PBEsol gives zircon thorium orthogermanate (-2% uniaxial strain along [100]) a lowest Γ-point phonon frequency excluding acoustic modes (imaginary reported as negative) of 85.69 cm^-1, an average electronic part of the relative permittivity of 4.050 and a directionally averaged long-wavelength refractive index of 2.013. When unstrained ThGeO4 (I41/amd) is measured, the refractive index is 1.954 (at 589 nm, along c, polarizing microscope).
PET-OMat-S+D3(BJ) (machine-learned potential) predicts that Br6Cs2PbZn (I4/m) has a bulk modulus K of 25 GPa.
PET-OMat-S (machine-learned potential) predicts that Ni6Pd (Immm) (-0.8% biaxial strain in the (010) plane) has a strain energy per atom of 0.928 meV atom⁻¹ and an average in-plane stress (tensile positive) of -1.674 GPa.
PBEsol gives GeSn2C2 (R3m) an electronic DOS in a window of about ±0.2 eV centered on the Fermi energy of 0.230 states/eV per atom.
PET-OMat-S (machine-learned potential) predicts that GaNaSe2 (I4/mcm) has a bulk modulus K of 26 GPa.
HSE06@PBE predicts that rutile magnesium difluoride (+1% biaxial strain in the (001) plane) has a calculated energy gap of 9.03 eV. In the lab, unstrained MgF2 (P42/mnm) shows a band gap of 12.0 eV.
rev-vdW-DF2 predicts that SnMoS4 (P-6m2) (-1.2% biaxial strain in the (0001) plane) has a relative change in the (0001) interplanar spacing of 0.515 %.
r2SCAN gives a nanosheet of Se6Sn2Zr (remark: doubtful: it includes the strain energy of another functional's geometry) a ΔH_f of -0.75 eV atom⁻¹.
SevenNet-l3i5 (machine-learned potential) predicts that zirconium mononitride (P6_3/mmc) (-1% uniaxial strain along [1-100]) has an average volume per atom of 12.2 Å^3/atom. When unstrained ZrN (Fm-3m) is measured, the volume is 11.99 Å³/atom (diffraction).
HSE06@PBE predicts that a sheet of Bi2Se3 has a calculated energy gap of 1.39 eV.
r2SCAN gives BiGa2InO6 (R-3) (R-3 order with 0% unlike pairs) a calculated energy gap of 3.15 eV.
PBEsol gives LiPt2S3 (R-3m) a lowest Γ-point phonon frequency excluding acoustic modes (imaginary reported as negative) of 75.10 cm^-1.
r2SCAN0 predicts that As2Ga3P (I-4m2) has a calculated minimum direct energy gap of 2.290 eV.
PBE gives GaIn2N4Sc (P3m1) (at 2.5 GPa) a calculated energy gap of 0.88 eV.
PET-OMat-S+D3(BJ) (machine-learned potential) gives ordered InP0.5As0.5 (P3m1) (+3% biaxial strain in the (0001) plane) a strain energy per atom of 17.70 meV atom⁻¹ and an average in-plane stress (tensile positive) of 3.343 GPa.
PBEsol gives PtPdTe2Se2 (Pm) (-1.2% uniaxial strain along [010]) a longest Pd bond length in the first coordination shell of 2.674 angstrom and a mean ε_trans of 0.424 %.